* WSSe (P-6m2), (0001) biaxial strain, ε = +1%: GFN1-xTB (tight binding) (remark: doubtful: it relaxed to a cell whose proportions differ from the given one's by over 8%) average electron effective mass 0.56 m₀
* Lu3NbO7 (Pnma): GGA-PBEsol reciprocal of the direction-averaged inverse hole effective mass 1.801 m₀, shear modulus (VRH average) 80.16 GPa, VRH-averaged elastic modulus E 203.2 GPa, Poisson's ratio (Voigt–Reuss–Hill average) 0.268, longitudinal wave velocity of the polycrystalline aggregate 5.354 km/s
* Y3PdNiCuSi3 (P-6), (0001) biaxial strain, ε = +2.4%: r²SCAN ε⊥ (normal to the (0001) plane) -2.028 %
* AgSnSb (P3m1): HSE calculated bandgap energy 0.00 eV
* HfMoW2Si4 (Pmmm): rMS-RPBEl (remark: doubtful: it includes the strain energy of another functional's geometry) formation energy from the elements 0.01 eV atom⁻¹
* Al3SbAs2 (P-3m1): GGA-PBEsol calculated bandgap energy 0.00 eV
* UAl2 (Fd-3m), +2.4% uniaxial strain along [001]: DFT-LDA near-Fermi-level density of states (DOS, window half-width ≈ 0.2 eV) 1.861 states/eV per atom, spin polarization ratio near the Fermi energy 25.12 %, largest atomic spin magnetic moment 1.573 μ_B, strain energy per atom 6.305 meV atom⁻¹, applied uniaxial stress (σ > 0 for tension) 4.732 GPa
* Mn3Pt (Pm-3n): WC (remark: not the ground state) average volume per atom 11.9 Å^3/atom; vs measured: Mn3Pt (Pm-3m): volume 14.08 Å³/atom (diffraction)